{"compound": "Ba1 Bi4 Ca1 Sr2 Zn2", "space_group": "Cm, No. 8", "method": "PET-OMat-S+D3(BJ) (machine-learned potential)", "mean atomic volume [Å3/atom]": 32.8}
{"compound": "barium strontium rhodium germanide BaSrRhGe", "space_group": "R3m, No. 160", "method": "GGA-PBEsol", "mean atomic volume [Å3/atom]": 33.9}
{"compound": "Mg5 S5 Se1 Zn1", "space_group": "R3, No. 146", "method": "HSE", "mean atomic volume [Å3/atom]": 22.7}
{"compound": "Fe-Rh-Au-Al compound Fe₂RhAu₅Al₄", "space_group": "I4/mmm, No. 139", "method": "MACE-MPA-0 (machine-learned potential)", "mean atomic volume [Å3/atom]": 15.4}
{"compound": "L12 MnNi3", "space_group": "Pm-3m", "expt.": "volume 11.60 Å³/atom (diffraction)", "method": "r²SCAN", "mean atomic volume [Å3/atom]": 11.2}
{"compound": "Ta-V-Ir-Co compound Ta₃VIr₂Co₄", "space_group": "Amm2, No. 38", "method": "GGA-PBEsol", "mean atomic volume [Å3/atom]": 13.3}
{"compound": "yttrium palladium germanide Y₂PdGe", "space_group": "Amm2, No. 38", "method": "MACE-MPA-0 (machine-learned potential)", "mean atomic volume [Å3/atom]": 23.1}
{"compound": "Al1 Ga1 In2 Se3 Te1", "space_group": "Pm, No. 6", "method": "HSE06+D3(BJ)", "mean atomic volume [Å3/atom]": 27.0}
{"compound": "calcium tantalum oxide Ca₂Ta₂O₇", "space_group": "C2/m, No. 12", "expt.": "Ca2Ta2O7 (Fd-3m): volume 12.67 Å³/atom (diffraction)", "method": "PET-MAD-S 1.6 (machine-learned potential)", "mean atomic volume [Å3/atom]": 16.0}
{"compound": "Cu-Al compound CuAl₃", "space_group": "R-3m, No. 166", "method": "MACE-MPA-0 (machine-learned potential)", "mean atomic volume [Å3/atom]": 15.1}
{"compound": "Sc-Mn-Cu compound Sc₅MnCu₄", "space_group": "P4/mmm, No. 123", "method": "r²SCAN", "mean atomic volume [Å3/atom]": 17.4}
{"compound": "scandium zirconium tin carbide ScZrSnC", "space_group": "P6₃mc, No. 186", "method": "r²SCAN", "mean atomic volume [Å3/atom]": 18.1}